Relaxed structures from a DFT study of W on Pb's site in PbSe (Fm-3m)

They can include metastable forms and reference structures, such as a clean host or a free molecule. Learned potentials proposed many of the starting structures, and made any amorphous part.

A periodic cell (Pb26Se27W, charge +4), relaxed in r2SCAN+rVV10 with forces of up to 0.20 eV/Å left:
54
Lattice="9.2109 0 -9.2109 0 9.2109 -9.2109 9.2109 9.2109 0" pbc="T T T"
Se 9.191 9.212 -15.835
Se 12.283 12.266 -15.357
Se 15.385 15.366 -15.394
Pb 9.214 6.147 -15.321
Pb 9.211 12.27 -15.32
Pb 15.332 12.314 -15.34
Pb 12.318 15.311 -15.324
Se 9.194 6.141 -12.279
Pb 3.127 9.21 -12.326
Se 6.147 9.204 -12.286
Pb 9.236 9.216 -12.3
Se 12.282 9.211 -12.289
Pb 15.342 9.213 -12.289
Se 9.2 12.278 -12.275
Pb 12.299 12.312 -12.303
Se 15.357 12.255 -12.287
Pb 15.328 15.312 -12.313
Se 12.246 15.365 -12.257
Se 9.21 2.511 -9.224
Pb 3.106 6.144 -9.213
Se 6.152 6.135 -9.237
Se 12.274 6.136 -9.202
Pb 9.22 6.17 -9.208
Pb 15.334 6.151 -9.21
Se 2.59 9.212 -9.246
Pb 6.114 9.216 -9.189
Se 9.213 9.217 -9.214
Pb 12.31 9.211 -9.236
Se 15.837 9.219 -9.202
Pb 3.107 12.272 -9.215
Se 6.158 12.283 -9.232
Pb 9.209 12.272 -9.22
Se 12.268 12.284 -9.203
Pb 15.308 12.283 -9.216
Se 9.215 15.881 -9.22
W 9.207 18.406 -9.205
Se 6.182 3.056 -6.181
Se 9.23 6.139 -6.157
Se 9.231 12.283 -6.163
Pb 3.104 3.113 -6.117
Pb 6.127 6.11 -6.126
Se 3.07 6.167 -6.15
Pb 3.079 9.214 -6.141
Se 6.138 9.21 -6.143
Pb 9.187 9.211 -6.117
Se 12.278 9.212 -6.148
Pb 15.312 9.211 -6.104
Pb 6.117 3.107 -3.103
Pb 3.093 6.112 -3.088
Pb 9.221 6.147 -3.092
Se 6.142 6.156 -3.079
Pb 9.213 12.289 -3.117
Se 3.037 3.055 -3.039
Se 9.24 9.219 -2.595

A periodic cell (Pb26Se27W, charge +2, atomic moments summing to 1.8 μB), relaxed in r2SCAN+rVV10:
54
Lattice="9.2109 0 -9.2109 0 9.2109 -9.2109 9.2109 9.2109 0" pbc="T T T"
Se 9.171 9.192 -15.841
Se 12.257 12.248 -15.383
Se 15.337 15.353 -15.404
Pb 6.143 9.22 -15.314
Pb 15.379 12.313 -15.324
Pb 12.327 15.328 -15.317
Pb 6.171 6.116 -12.26
Se 9.175 6.144 -12.299
Pb 3.116 9.22 -12.287
Se 6.11 9.191 -12.317
Pb 9.256 9.241 -12.263
Se 12.266 9.192 -12.317
Se 9.181 12.231 -12.294
Se 15.327 12.232 -12.311
Pb 6.165 12.317 -12.264
Pb 12.318 12.312 -12.265
Se 12.234 15.353 -12.302
Pb 9.244 3.098 -12.214
Pb 9.247 15.347 -12.238
Se 6.129 6.141 -9.252
Se 2.586 9.19 -9.258
Se 9.188 2.613 -9.239
Pb 6.213 3.095 -9.187
Pb 12.278 3.091 -9.188
Pb 3.099 6.145 -9.184
Se 12.225 6.147 -9.24
Pb 9.253 6.244 -9.175
Pb 6.167 9.239 -9.176
Se 9.218 9.242 -9.211
Pb 12.31 9.237 -9.211
Se 15.771 9.185 -9.21
Se 6.134 12.229 -9.245
Se 12.227 12.24 -9.231
Pb 9.248 12.447 -9.181
Pb 6.19 15.344 -9.184
Se 9.178 15.715 -9.249
Se 6.133 3.029 -6.185
Pb 9.244 3.092 -6.154
Se 3.038 6.151 -6.181
Se 9.189 6.151 -6.201
Se 6.113 9.193 -6.161
Se 12.266 9.201 -6.164
Se 9.197 12.243 -6.2
Pb 3.117 3.112 -6.103
Pb 0.037 6.148 -6.12
Pb 6.175 6.122 -6.109
Pb 3.078 9.22 -6.144
Pb 9.221 9.239 -6.119
Se 3.031 3.029 -3.085
Se 6.11 6.144 -3.105
Pb 3.11 6.122 -3.047
Pb 6.175 9.218 -3.044
Se 9.216 9.187 -2.657
W 9.182 9.192 -0.034

A periodic cell (Pb26Se27W), relaxed in r2SCAN+rVV10:
54
Lattice="9.2109 0 -9.2109 0 9.2109 -9.2109 9.2109 9.2109 0" pbc="T T T"
Pb 12.327 12.268 -18.353
Se 9.128 9.204 -15.913
Se 12.241 12.275 -15.397
Se 15.322 15.358 -15.424
Pb 6.175 9.219 -15.321
Pb 9.286 12.277 -15.321
Pb 15.399 12.309 -15.314
Pb 12.358 15.335 -15.284
Se 6.071 9.209 -12.353
Se 15.292 12.265 -12.351
Se 9.145 6.145 -12.313
Pb 6.182 6.157 -12.252
Pb 3.112 9.219 -12.257
Se 12.213 9.207 -12.338
Pb 6.174 12.291 -12.255
Se 9.143 12.268 -12.303
Se 12.216 15.363 -12.315
Pb 9.26 3.081 -12.224
Pb 9.28 9.227 -12.197
Pb 12.331 12.315 -12.242
Pb 9.257 15.359 -12.215
Se 9.142 2.566 -9.275
Se 6.122 6.14 -9.284
Se 2.506 9.2 -9.297
Se 15.674 9.196 -9.29
Se 6.114 12.257 -9.282
Se 12.245 12.273 -9.254
Se 9.158 15.821 -9.274
Pb 6.211 3.08 -9.18
Se 12.247 6.132 -9.248
Pb 6.239 9.221 -9.156
Se 9.232 9.228 -9.204
Pb 12.432 9.21 -9.177
Pb 6.218 15.348 -9.18
Pb 3.124 6.147 -9.14
Pb 9.286 6.199 -9.136
Pb 9.289 12.308 -9.149
Se 6.111 3.041 -6.21
Se 3.025 6.141 -6.186
Se 9.172 6.126 -6.181
Se 6.093 9.201 -6.209
Se 12.224 9.211 -6.205
Se 9.168 12.262 -6.169
Pb 3.143 3.092 -6.073
Pb 6.195 6.115 -6.098
Pb 0.08 6.154 -6.098
Pb 3.14 9.211 -6.08
Pb 9.252 9.219 -6.004
Se 3.006 3.048 -3.106
Se 6.079 6.148 -3.138
Pb 3.12 6.12 -3.02
Pb 6.19 9.226 -3.038
Se 9.132 9.206 -2.767
W 9.187 9.206 -0.024

A periodic cell (Pb26Se27W, atomic moments summing to 2.2 μB), relaxed in r2SCAN+rVV10:
54
Lattice="9.2109 0 -9.2109 0 9.2109 -9.2109 9.2109 9.2109 0" pbc="T T T"
Pb 12.311 12.278 -18.373
Se 9.194 9.211 -15.801
Se 12.246 12.273 -15.393
Se 15.33 15.354 -15.42
Pb 6.212 9.214 -15.333
Pb 9.268 12.277 -15.331
Pb 12.345 15.347 -15.294
Se 9.154 6.143 -12.315
Se 6.078 9.2 -12.35
Se 12.204 9.207 -12.311
Se 9.156 12.249 -12.314
Pb 6.179 12.286 -12.253
Se 15.301 12.261 -12.338
Se 12.218 15.356 -12.308
Pb 9.251 3.082 -12.203
Pb 12.323 6.139 -12.236
Pb 6.18 6.15 -12.25
Pb 3.099 9.216 -12.217
Pb 9.248 9.219 -12.246
Pb 12.325 12.297 -12.24
Pb 9.251 15.352 -12.211
Se 9.171 2.642 -9.258
Se 6.115 6.142 -9.272
Se 15.646 9.19 -9.282
Se 6.113 12.246 -9.271
Se 9.164 15.747 -9.266
Pb 6.229 3.08 -9.181
Pb 3.102 6.169 -9.156
Se 12.224 6.153 -9.243
Se 2.626 9.213 -9.234
Pb 6.187 9.216 -9.184
Se 9.214 9.221 -9.217
Pb 12.4 9.22 -9.166
Se 12.221 12.264 -9.242
Pb 6.218 15.349 -9.182
Pb 9.279 6.19 -9.149
Pb 9.279 12.311 -9.149
Se 6.121 3.052 -6.211
Se 3.034 6.144 -6.184
Se 9.182 6.149 -6.205
Se 6.117 9.206 -6.222
Se 12.235 9.211 -6.193
Se 9.185 12.263 -6.205
Pb 3.132 3.085 -6.087
Pb 6.195 6.136 -6.109
Pb 0.064 6.169 -6.117
Pb 3.117 9.212 -6.102
Pb 6.19 12.294 -6.105
Pb 9.263 9.219 -6.032
Se 3.005 3.054 -3.095
Se 6.087 6.137 -3.13
Pb 6.163 9.215 -3.056
Se 9.144 9.192 -2.782
W 9.174 9.203 -0.043

A periodic cell (Pb26Se27W, charge +1, atomic moments summing to 2.6 μB), relaxed in r2SCAN+rVV10:
54
Lattice="9.2109 0 -9.2109 0 9.2109 -9.2109 9.2109 9.2109 0" pbc="T T T"
Pb 12.3 12.282 -18.377
Se 9.195 9.2 -15.776
Se 12.247 12.265 -15.392
Se 15.332 15.349 -15.419
Pb 9.265 6.167 -15.317
Pb 6.188 9.215 -15.332
Pb 9.267 12.281 -15.343
Pb 12.338 15.35 -15.305
Pb 6.179 6.142 -12.251
Se 9.158 6.136 -12.306
Se 6.09 9.194 -12.333
Pb 9.245 9.231 -12.252
Se 12.21 9.195 -12.301
Se 9.16 12.24 -12.309
Pb 6.179 12.289 -12.252
Se 15.305 12.251 -12.333
Se 12.217 15.349 -12.307
Pb 9.248 3.079 -12.201
Pb 3.1 9.215 -12.243
Pb 12.321 12.294 -12.246
Pb 9.248 15.361 -12.222
Se 9.178 2.62 -9.251
Se 6.123 6.135 -9.268
Se 15.668 9.192 -9.261
Se 6.12 12.238 -9.266
Se 9.171 15.715 -9.256
Pb 6.229 3.078 -9.184
Se 12.221 6.145 -9.245
Pb 3.113 6.165 -9.166
Pb 9.27 6.264 -9.157
Se 2.651 9.199 -9.236
Pb 6.181 9.23 -9.188
Se 9.216 9.248 -9.214
Pb 12.374 9.229 -9.188
Se 12.219 12.251 -9.242
Pb 9.271 12.399 -9.159
Pb 6.208 15.359 -9.182
Se 6.123 3.039 -6.207
Se 3.033 6.14 -6.184
Se 9.182 6.146 -6.204
Se 6.13 9.195 -6.213
Se 12.242 9.203 -6.188
Se 9.186 12.254 -6.208
Pb 3.127 3.086 -6.095
Pb 6.188 6.139 -6.109
Pb 3.105 9.217 -6.118
Pb 9.243 9.23 -6.058
Pb 6.186 12.293 -6.11
Se 3.008 3.04 -3.095
Se 6.092 6.134 -3.123
Pb 6.162 9.213 -3.059
Pb 3.111 6.139 -3.032
Se 9.162 9.193 -2.76
W 9.186 9.189 -0.031

A periodic cell (Pb26Se27W, charge +3, atomic moments summing to 0.9 μB), relaxed in r2SCAN+rVV10:
54
Lattice="9.2109 0 -9.2109 0 9.2109 -9.2109 9.2109 9.2109 0" pbc="T T T"
Se 9.167 9.205 -15.85
Se 12.26 12.259 -15.385
Se 15.352 15.361 -15.412
Pb 9.245 6.147 -15.317
Pb 6.127 9.214 -15.305
Pb 9.242 12.282 -15.334
Pb 15.371 12.31 -15.313
Pb 12.331 15.318 -15.31
Se 9.171 6.143 -12.286
Pb 3.117 9.212 -12.31
Se 6.111 9.199 -12.31
Pb 9.252 9.226 -12.281
Se 12.265 9.204 -12.315
Se 15.323 12.243 -12.31
Se 9.175 12.255 -12.289
Pb 12.322 12.309 -12.278
Pb 15.37 15.313 -12.271
Se 12.224 15.36 -12.288
Pb 9.244 3.083 -12.244
Pb 9.248 15.352 -12.245
Se 6.138 6.137 -9.252
Se 2.566 9.206 -9.262
Se 9.188 2.569 -9.239
Pb 6.184 3.085 -9.181
Se 12.246 6.145 -9.232
Pb 3.113 6.15 -9.192
Pb 9.264 6.193 -9.165
Pb 6.151 9.227 -9.176
Se 9.216 9.229 -9.212
Pb 12.307 9.222 -9.22
Se 15.804 9.207 -9.211
Pb 3.097 12.28 -9.195
Se 6.135 12.266 -9.248
Pb 9.256 12.3 -9.176
Se 12.243 12.272 -9.227
Pb 6.183 15.353 -9.177
Se 9.193 15.829 -9.237
Se 6.145 3.046 -6.198
Se 3.045 6.158 -6.178
Se 9.199 6.152 -6.19
Se 6.114 9.205 -6.163
Se 12.265 9.209 -6.168
Se 9.204 12.264 -6.193
Pb 3.121 3.114 -6.1
Pb 6.164 6.118 -6.099
Pb 3.069 9.215 -6.15
Pb 9.217 9.222 -6.117
Se 3.017 3.045 -3.073
Pb 6.157 3.111 -3.063
Pb 3.115 6.117 -3.063
Se 6.108 6.151 -3.102
Pb 6.154 9.213 -3.072
Se 9.212 9.204 -2.635
W 9.173 9.199 -0.04

A periodic cell (Pb63Se64W, charge +4), relaxed in r2SCAN+rVV10:
128
Lattice="-12.2813 0 12.2813 0 12.2813 12.2813 -12.2813 12.2813 0" pbc="T T T"
W -0.004 -0.001 0.005
Pb -3.08 3.082 0.001
Pb -6.14 6.142 0.002
Pb -9.198 9.2 0.005
Se -12.278 12.284 2.566
Pb -6.135 3.089 3.092
Se -3.061 3.063 3.064
Pb -9.193 6.145 3.09
Se -6.14 6.141 3.067
Pb -3.087 6.14 3.091
Pb -12.278 9.201 3.083
Se -9.218 9.218 3.065
Pb -6.142 9.195 3.09
Pb -15.358 12.282 3.081
Pb -9.199 12.281 3.083
Pb -12.279 15.363 3.083
Pb -9.192 3.089 6.148
Se -6.14 3.067 6.143
Pb -3.089 3.09 6.138
Pb -12.28 6.142 6.143
Se -9.214 6.141 6.142
Pb -6.14 6.141 6.143
Se -3.064 6.142 6.143
Pb 0.001 6.142 6.143
Se -12.281 9.225 6.1
Pb -9.193 9.196 6.141
Se -6.139 9.217 6.143
Pb -3.085 9.196 6.147
Pb -18.421 12.282 6.144
Se -15.339 12.283 6.099
Se -9.226 12.282 6.1
Pb -6.14 12.282 6.143
Se -12.282 15.339 6.1
Pb -12.281 12.282 6.235
Pb -12.281 3.081 9.203
Se -9.219 3.062 9.222
Pb -6.145 3.09 9.194
Se -12.28 6.098 9.228
Pb -9.192 6.139 9.197
Se -6.139 6.142 9.218
Pb -3.087 6.147 9.196
Se -15.338 9.223 9.225
Pb -12.279 9.177 9.179
Se -9.219 9.222 9.224
Pb -6.135 9.196 9.198
Se -3.06 9.219 9.222
Pb -21.482 12.282 9.205
Se -18.464 12.282 9.224
Pb -15.39 12.283 9.174
Se -12.279 12.283 9.188
Pb -9.176 12.282 9.181
Se -6.096 12.282 9.23
Pb -3.077 12.283 9.204
Se -15.339 15.342 9.225
Se -9.22 15.342 9.223
Pb -12.281 15.39 9.177
Se -12.279 18.466 9.228
Pb -12.279 21.483 9.205
Se -12.277 2.559 12.283
Se -15.335 6.097 12.284
Se -9.224 6.098 12.284
Pb -6.14 6.141 12.283
Pb -12.28 6.235 12.284
Se -18.463 9.225 12.282
Pb -15.387 9.175 12.284
Se -12.281 9.184 12.285
Pb -9.173 9.176 12.286
Se -6.096 9.224 12.285
Se -22.003 12.283 12.283
Pb -18.329 12.282 12.281
Se -15.375 12.281 12.285
Pb -12.28 12.283 12.284
Se -9.184 12.283 12.283
Pb -6.23 12.281 12.285
Se -2.565 12.283 12.284
Se -18.464 15.339 12.282
Se -6.097 15.339 12.285
Pb -21.481 15.362 12.285
Pb -15.387 15.389 12.282
Se -12.279 15.381 12.283
Pb -9.174 15.389 12.284
Pb -12.28 18.33 12.283
Se -15.336 18.467 12.283
Se -9.225 18.466 12.282
Pb -15.357 21.484 12.284
Se -12.276 22.001 12.283
Se -12.281 6.097 15.339
Se -15.34 9.222 15.344
Se -9.22 9.222 15.343
Se -18.465 12.281 15.337
Se -6.095 12.282 15.343
Se -21.5 15.345 15.345
Se -15.34 15.342 15.343
Se -9.221 15.341 15.343
Se -18.421 18.422 15.35
Se -12.28 18.466 15.339
Se -15.341 21.502 15.346
Pb -12.278 9.174 15.393
Pb -15.384 12.282 15.388
Se -12.281 12.281 15.38
Pb -9.17 12.281 15.394
Pb -18.424 15.368 15.37
Pb -12.279 15.387 15.389
Pb -21.474 18.418 15.371
Pb -15.367 18.424 15.371
Pb -18.414 21.474 15.373
Pb -12.278 12.282 18.335
Se -18.421 15.347 18.424
Pb -21.474 15.368 18.421
Pb -15.367 15.368 18.427
Se -21.496 18.422 18.423
Pb -18.421 18.422 18.424
Se -15.346 18.422 18.424
Pb -21.471 21.474 18.43
Se -18.42 21.497 18.424
Pb -15.368 21.475 18.42
Se -12.278 9.225 18.468
Se -15.334 12.282 18.469
Se -9.221 12.281 18.468
Se -12.279 15.339 18.467
Se -15.342 15.346 21.503
Pb -18.418 15.369 21.477
Pb -21.473 18.424 21.476
Se -18.42 18.422 21.5
Pb -15.367 18.419 21.477
Se -21.499 21.502 21.503
Pb -18.424 21.474 21.477
Se -12.276 12.283 22.003

A periodic cell (Pb63Se64W, charge +2, atomic moments summing to 1.8 μB), relaxed in r2SCAN+rVV10:
128
Lattice="-12.2813 0 12.2813 0 12.2813 12.2813 -12.2813 12.2813 0" pbc="T T T"
Se -12.26 12.297 2.691
Pb -6.11 3.092 3.107
Se -3.045 3.082 3.085
Pb -9.178 6.162 3.11
Se -6.116 6.155 3.088
Pb -3.052 6.151 3.107
Se -9.193 9.231 3.084
Pb -6.121 9.22 3.105
Pb -12.257 9.255 3.092
Pb -15.302 12.295 3.086
Pb -9.214 12.297 3.087
Pb -12.256 15.342 3.087
Se -12.259 9.242 6.146
Se -15.317 12.296 6.144
Se -9.205 12.297 6.143
Se -12.259 15.353 6.145
Pb -9.178 3.094 6.167
Se -6.118 3.08 6.163
Pb -12.255 6.162 6.169
Se -9.192 6.155 6.165
Pb -6.116 6.154 6.164
Se -3.042 6.155 6.164
Pb -15.333 9.22 6.164
Pb -9.181 9.219 6.164
Se -6.117 9.23 6.163
Pb -3.051 9.219 6.167
Pb -18.398 12.298 6.165
Pb -12.259 12.299 6.245
Pb -15.335 15.375 6.16
Pb -12.258 3.063 9.243
Se -9.194 3.081 9.241
Pb -15.331 6.152 9.225
Pb -9.18 6.152 9.223
Se -6.117 6.156 9.239
Pb -18.403 9.222 9.225
Se -15.325 9.229 9.243
Pb -12.256 9.201 9.202
Se -9.191 9.228 9.242
Pb -6.112 9.221 9.225
Se -3.045 9.229 9.24
Pb -21.495 12.298 9.242
Se -18.416 12.296 9.246
Pb -15.361 12.299 9.199
Se -12.26 12.299 9.213
Pb -9.157 12.299 9.2
Se -6.105 12.296 9.248
Pb -18.404 15.373 9.221
Se -15.327 15.364 9.243
Pb -12.257 15.405 9.202
Se -9.191 15.364 9.242
Pb -15.332 18.444 9.223
Se -12.258 18.454 9.25
Se -12.258 6.142 9.251
Se -12.259 2.617 12.305
Pb -15.313 3.073 12.303
Se -15.314 6.116 12.305
Se -9.201 6.117 12.305
Pb -18.394 6.161 12.307
Pb -12.256 6.253 12.305
Pb -21.479 9.242 12.308
Se -18.437 9.24 12.303
Pb -15.359 9.2 12.307
Se -12.259 9.204 12.304
Pb -9.155 9.201 12.307
Se -6.083 9.239 12.304
W -24.544 12.298 12.3
Se -21.935 12.295 12.303
Pb -18.313 12.299 12.303
Se -15.358 12.298 12.303
Pb -12.255 12.316 12.308
Se -9.161 12.299 12.301
Pb -6.202 12.298 12.303
Se -2.594 12.296 12.303
Pb -21.482 15.356 12.305
Se -18.44 15.354 12.303
Pb -15.356 15.405 12.305
Se -12.259 15.403 12.304
Pb -9.156 15.405 12.306
Se -6.082 15.354 12.304
Pb -18.398 18.441 12.308
Pb -12.257 18.368 12.307
Se -15.315 18.477 12.304
Se -9.202 18.476 12.304
Pb -15.315 21.524 12.307
Se -12.257 21.965 12.305
Se -12.258 6.142 15.359
Se -15.327 9.23 15.365
Pb -12.256 9.202 15.41
Se -9.19 9.229 15.364
Se -18.417 12.297 15.356
Pb -15.358 12.298 15.408
Se -12.261 12.3 15.393
Pb -9.157 12.299 15.408
Se -6.106 12.296 15.359
Se -21.475 15.362 15.365
Pb -18.403 15.374 15.388
Se -15.327 15.366 15.366
Pb -12.256 15.403 15.407
Se -9.192 15.366 15.365
Pb -21.461 18.432 15.389
Se -18.398 18.437 15.371
Pb -15.335 18.443 15.39
Se -12.258 18.454 15.36
Pb -18.392 21.501 15.387
Se -15.325 21.511 15.366
Pb -18.399 12.298 18.445
Pb -12.258 12.3 18.365
Pb -21.46 15.375 18.444
Se -18.399 15.361 18.444
Pb -15.336 15.374 18.448
Pb -24.536 18.442 18.446
Se -21.473 18.437 18.445
Pb -18.398 18.436 18.446
Se -15.323 18.436 18.445
Pb -21.461 21.5 18.45
Se -18.399 21.511 18.444
Se -12.258 9.241 18.459
Se -15.315 12.296 18.46
Se -9.203 12.296 18.459
Se -12.259 15.354 18.46
Pb -15.303 12.296 21.522
Pb -18.393 15.373 21.502
Se -15.325 15.364 21.522
Pb -21.461 18.444 21.502
Se -18.399 18.436 21.521
Pb -24.54 21.538 21.522
Se -21.473 21.511 21.521
Se -12.259 12.296 21.906

A periodic cell (Pb63Se64W, charge +1, atomic moments summing to 2.6 μB), relaxed in r2SCAN+rVV10:
128
Lattice="-12.2813 0 12.2813 0 12.2813 12.2813 -12.2813 12.2813 0" pbc="T T T"
Se -12.259 12.295 2.694
Pb -6.105 3.089 3.105
Se -3.04 3.08 3.091
Pb -9.175 6.162 3.108
Se -6.112 6.154 3.093
Se -9.187 9.229 3.094
Pb -12.25 9.259 3.072
Pb -15.29 12.295 3.067
Se -15.318 12.295 6.148
Pb -9.177 3.089 6.177
Se -6.115 3.077 6.167
Pb -12.251 6.162 6.176
Se -9.189 6.154 6.171
Pb -6.112 6.152 6.17
Se -3.038 6.154 6.167
Pb -15.324 9.222 6.166
Se -12.256 9.237 6.153
Pb -9.181 9.222 6.167
Se -6.115 9.229 6.167
Pb -18.391 12.297 6.172
Pb -12.254 12.296 6.245
Se -9.199 12.296 6.151
Pb -15.328 15.368 6.164
Se -12.255 15.356 6.152
Se -9.19 3.08 9.242
Pb -15.326 6.152 9.237
Pb -9.18 6.15 9.24
Se -6.115 6.154 9.244
Pb -18.397 9.222 9.239
Se -15.324 9.229 9.24
Pb -12.253 9.2 9.215
Se -9.189 9.228 9.241
Pb -6.109 9.221 9.237
Se -3.043 9.228 9.238
Se -18.415 12.295 9.245
Pb -15.356 12.297 9.208
Se -12.257 12.298 9.214
Pb -9.155 12.297 9.213
Se -6.104 12.295 9.246
Pb -18.399 15.368 9.235
Se -15.324 15.362 9.239
Pb -12.253 15.4 9.217
Se -9.19 15.364 9.241
Pb -15.327 18.441 9.236
Pb -12.255 3.058 9.276
Se -12.256 6.141 9.256
Pb -21.496 12.296 9.273
Se -12.256 18.452 9.254
Se -12.256 2.686 12.308
Pb -15.287 3.057 12.308
Se -15.308 6.14 12.308
Se -9.199 6.139 12.311
Pb -18.387 6.162 12.312
Pb -12.249 6.225 12.313
Se -18.411 9.236 12.307
Pb -15.348 9.201 12.31
Se -12.255 9.197 12.308
Pb -9.152 9.199 12.314
Se -6.1 9.236 12.307
Pb -21.491 9.259 12.313
W -24.539 12.296 12.305
Se -21.869 12.294 12.304
Pb -18.318 12.297 12.309
Se -15.349 12.297 12.306
Pb -12.24 12.312 12.323
Se -9.159 12.298 12.307
Pb -6.175 12.297 12.31
Se -2.656 12.295 12.305
Pb -21.497 15.335 12.312
Se -18.412 15.355 12.308
Pb -15.346 15.4 12.31
Se -12.255 15.401 12.308
Pb -9.154 15.4 12.314
Se -6.099 15.356 12.307
Pb -18.392 18.439 12.312
Pb -12.249 18.386 12.314
Se -15.309 18.452 12.307
Se -9.198 18.453 12.31
Pb -15.293 21.537 12.308
Se -12.256 21.897 12.307
Pb -21.494 12.296 15.35
Pb -24.532 15.335 15.347
Se -12.253 6.139 15.364
Pb -15.324 6.15 15.384
Pb -18.396 9.222 15.383
Se -15.322 9.228 15.373
Pb -12.249 9.2 15.411
Se -9.185 9.227 15.378
Se -18.412 12.295 15.364
Pb -15.35 12.297 15.408
Se -12.256 12.297 15.404
Pb -9.148 12.296 15.415
Se -6.099 12.295 15.368
Se -21.469 15.362 15.375
Pb -18.396 15.369 15.386
Se -15.323 15.364 15.374
Pb -12.249 15.401 15.409
Se -9.185 15.365 15.379
Pb -21.456 18.432 15.388
Se -18.393 18.436 15.374
Pb -15.325 18.441 15.384
Se -12.252 18.453 15.364
Pb -18.387 21.502 15.383
Se -15.322 21.51 15.373
Pb -18.396 12.297 18.448
Pb -12.253 12.297 18.388
Pb -21.458 15.369 18.448
Se -18.396 15.359 18.448
Se -15.319 18.436 18.448
Se -18.396 21.512 18.448
Pb -15.326 9.221 18.454
Se -12.256 9.236 18.463
Se -15.317 12.295 18.459
Se -9.195 12.295 18.464
Pb -15.33 15.37 18.453
Se -12.256 15.356 18.464
Pb -24.532 18.439 18.453
Se -21.47 18.436 18.451
Pb -18.393 18.434 18.452
Pb -21.462 21.502 18.457
Pb -15.298 12.295 21.546
Pb -18.391 15.37 21.514
Se -15.325 15.362 21.52
Pb -21.46 18.441 21.519
Se -18.396 18.436 21.525
Se -21.472 21.51 21.523
Pb -24.537 21.537 21.551
Se -12.258 12.294 21.907

A periodic cell (Pb63Se64W, charge +3, atomic moments summing to 0.9 μB), relaxed in r2SCAN+rVV10:
128
Lattice="-12.2813 0 12.2813 0 12.2813 12.2813 -12.2813 12.2813 0" pbc="T T T"
Pb -3.056 3.063 0.022
Se -12.262 12.286 2.629
Pb -6.113 3.085 3.108
Se -3.04 3.07 3.083
Se -6.116 6.146 3.087
Pb -3.059 6.14 3.109
Pb -9.172 6.154 3.108
Pb -12.258 9.23 3.106
Se -9.199 9.222 3.081
Pb -6.122 9.208 3.108
Pb -15.324 12.287 3.085
Pb -12.258 15.344 3.103
Se -12.26 9.229 6.118
Se -15.319 12.288 6.138
Se -9.209 12.286 6.136
Se -12.261 15.345 6.116
Pb -9.171 3.084 6.167
Se -6.119 3.07 6.161
Pb -12.255 6.148 6.166
Se -9.192 6.146 6.163
Pb -6.116 6.146 6.164
Se -3.041 6.147 6.164
Pb -15.343 9.208 6.16
Pb -9.172 9.208 6.159
Se -6.118 9.221 6.162
Pb -3.062 9.209 6.169
Pb -18.4 12.288 6.161
Pb -12.262 12.287 6.247
Pb -15.346 15.367 6.159
Pb -12.257 3.063 9.223
Se -9.199 3.071 9.241
Pb -15.339 6.139 9.222
Se -12.257 6.106 9.249
Pb -9.172 6.139 9.22
Se -6.117 6.146 9.238
Pb -18.401 9.208 9.217
Se -15.319 9.219 9.241
Pb -12.256 9.184 9.199
Se -9.197 9.218 9.24
Pb -6.112 9.209 9.218
Se -3.039 9.22 9.242
Pb -21.476 12.287 9.236
Se -18.424 12.287 9.242
Pb -15.37 12.287 9.192
Se -12.261 12.287 9.206
Pb -9.153 12.287 9.191
Se -6.101 12.287 9.245
Pb -18.403 15.367 9.216
Se -15.321 15.355 9.241
Pb -12.258 15.394 9.196
Se -9.198 15.355 9.239
Pb -15.34 18.436 9.222
Se -12.257 18.468 9.248
Se -12.259 2.556 12.3
Pb -18.395 6.148 12.305
Se -15.312 6.105 12.305
Se -9.201 6.107 12.303
Pb -12.255 6.238 12.305
Pb -21.456 9.231 12.303
Se -18.444 9.23 12.3
Pb -15.363 9.183 12.305
Se -12.259 9.185 12.303
Pb -9.149 9.184 12.303
Se -6.076 9.228 12.302
W -24.546 12.289 12.297
Se -21.934 12.286 12.298
Pb -18.315 12.288 12.299
Se -15.356 12.286 12.3
Pb -12.258 12.29 12.304
Se -9.166 12.288 12.298
Pb -6.205 12.287 12.3
Se -2.595 12.286 12.3
Pb -21.458 15.344 12.302
Se -18.445 15.345 12.301
Se -6.075 15.345 12.302
Pb -15.364 15.393 12.304
Se -12.259 15.391 12.301
Pb -9.15 15.393 12.302
Pb -12.256 18.34 12.306
Pb -18.396 18.429 12.306
Se -15.313 18.469 12.304
Se -9.202 18.468 12.302
Pb -15.338 21.512 12.305
Se -12.26 22.019 12.302
Se -12.258 6.107 15.359
Se -15.321 9.219 15.364
Pb -12.257 9.183 15.413
Se -9.197 9.219 15.362
Pb -21.479 12.286 15.362
Se -18.424 12.286 15.352
Pb -15.369 12.287 15.408
Se -12.263 12.287 15.395
Pb -9.152 12.287 15.409
Se -6.101 12.287 15.357
Se -21.48 15.353 15.36
Pb -18.403 15.365 15.389
Se -15.321 15.355 15.363
Pb -12.258 15.392 15.41
Se -9.198 15.355 15.363
Pb -21.452 18.42 15.389
Se -18.398 18.427 15.369
Pb -15.34 18.434 15.39
Se -12.258 18.467 15.36
Pb -18.393 21.489 15.39
Se -15.32 21.502 15.363
Pb -18.402 12.287 18.44
Pb -12.26 12.287 18.356
Pb -21.452 15.365 18.438
Se -18.399 15.352 18.442
Pb -15.344 15.366 18.448
Pb -24.537 18.429 18.446
Se -21.474 18.427 18.444
Pb -18.396 18.427 18.445
Se -15.322 18.427 18.445
Pb -21.452 21.489 18.448
Se -18.399 21.503 18.442
Se -12.257 9.229 18.485
Se -15.316 12.287 18.461
Se -9.204 12.286 18.459
Se -12.259 15.345 18.485
Pb -15.325 12.288 21.518
Pb -18.393 15.366 21.497
Se -15.32 15.353 21.521
Pb -21.452 18.434 21.5
Se -18.397 18.427 21.52
Pb -24.538 21.512 21.504
Se -21.479 21.503 21.52
Se -12.261 12.285 21.966
